First-principles data

Ta4Ni3 (P6/mmm) was studied in r²SCAN, where its average volume per atom equals 14.6 A^3/atom.
Within r2SCAN+D4, monoclinic CdC$_2$N$_2$H$_{10}$Cl$_4$ (P2$_1$/c, no. 14) is found to have an average volume per atom of 12.1 A^3/atom. As measured, CdC2N2H10Cl4 (P21/c) has a volume of 12.13 Å³/atom (298 K, diffraction).